Calculated properties

crystal  symmetry  theory  net magnetic moment μ [μB/atom]  measured
defect chalcopyrite MnGa2S4  -  r²SCAN  0.71  -
L12 Fe3Ge  -  WC  1.61  saturation moment per atom = 1.65 μB (cubic L1_2 (ε1), 0 K)
CsRhF6  R-3  HSE  0.25  -
Mn4Al4SiGe3  I4mm  r²SCAN  0.77  -
cubic TaRuPt4  F-43m  LDA+SOC  0.03  -
orthorhombic CrTe2  Cmcm  rVV10+SOC  0.00  CrTe2 (P-3m1): saturation moment per atom = 0.7 μB (magnetisation)
monoclinic RbVI6  C2/m  GGA-PBEsol  0.11  -
orthorhombic Sn2V2CGe3  Pmm2  AM05  0.00  -
tetragonal Cs2CrF5  P4/mmm  GGA-PBEsol  0.00  -
Ni5Pb  Cmmm  vdW-DF-cx+SOC  0.10  -
CsLi2CeCl6  R-3  PBE0  0.10  -
CoSi2  P4/mmm  GGA-PBEsol  0.04  -